Calculated properties

Cd4Hg2Se5S [#156] / PET-OMat-S (machine-learned potential) / bulk modulus 44 GPa
InGaSSe [R3m] / PET-OMat-S+D3(BJ) (machine-learned potential) / bulk modulus 29 GPa
ordered Al0.5In0.25Ga0.25Te0.25Se0.75 [#8] / PBE+D3(BJ) / bulk modulus 28 GPa
ScVNO [#160] / PET-OMAD-S (machine-learned potential) / bulk modulus 211 GPa
cubic ScN / r²SCAN / bulk modulus 214 GPa [expt.: bulk modulus = 221 GPa (powder, synchrotron XRD in a diamond anvil cell to 53.9 GPa)]
Ga2Al3AsSb4 [Imm2] / GGA-PBE / bulk modulus 50 GPa
HfGeSi2O8 [#21] / GGA-PBEsol / bulk modulus 210 GPa
L10 NiPt [P4/mmm] / MEAM (force field) / bulk modulus 232 GPa
Ta5NbN6 [#189] / PET-OMat-S (machine-learned potential) / bulk modulus 310 GPa
Sn3Se5S [R3] / PET-OMAD-S+D3(BJ) (machine-learned potential) / bulk modulus 47 GPa
ordered YSc0.5In0.5N2 [#166] / GGA-PBEsol / bulk modulus 181 GPa
K4BePAs [#160] / GGA-PBE / bulk modulus 17 GPa
Bi2Sb2SeTe5 [P2/m] / PET-OMat-S+D3(BJ) (machine-learned potential) / bulk modulus 39 GPa
Ti3Hf2C2N3 [I4/mmm] / MACE-MPA-0 (machine-learned potential) / bulk modulus 275 GPa
Na2BiSbO4 [#5] / MACE-MPA-0 (machine-learned potential) / bulk modulus 37 GPa
YGaO3 [R32] / MACE-MPA-0 (machine-learned potential) / bulk modulus 158 GPa
YSc2N3 [#15] / GGA-PBEsol / bulk modulus 194 GPa
Mn2FeCo [#71] / MEAM (force field) / bulk modulus 170 GPa
SrCa2AsBr3 [#123] / GGA-PBEsol / bulk modulus 36 GPa
SrZrO2 [#160] / MACE-MPA-0 (machine-learned potential) / bulk modulus 97 GPa
ordered KI0.5Br0.25Cl0.25 [#139] / PET-OMat-S (machine-learned potential) / bulk modulus 14 GPa
Ru11Pt [Pmm2] / GGA-PBE / bulk modulus 307 GPa
GaAl2P3 [P3m1] / GFN1-xTB (tight binding) / bulk modulus 64 GPa
ordered Sc0.25In0.75N [#221] / PET-OMAD-S (machine-learned potential) / bulk modulus 183 GPa
TiIrO4 [#65] / GGA-PBEsol / bulk modulus 261 GPa
RhCo2 [P-3m1] / GGA-PBE / bulk modulus 216 GPa
Nb3BC [#26] / PET-OMAD-S (machine-learned potential) / bulk modulus 243 GPa
ordered ZrGe0.5Si1.5N4 [#12] / MACE-MPA-0 (machine-learned potential) / bulk modulus 223 GPa
Sn2GeSi9 [#157] / MACE-MPA-0 (machine-learned potential) / bulk modulus 76 GPa
GaAl5As5P [Pmm2] / PET-OMat-S (machine-learned potential) / bulk modulus 68 GPa
ordered Hf0.5Ti0.5NiSn [#31] / r²SCAN / bulk modulus 137 GPa
zinc-blende InSb / GGA-PBEsol / bulk modulus 43 GPa [expt.: bulk modulus = 46 GPa (zincblende)]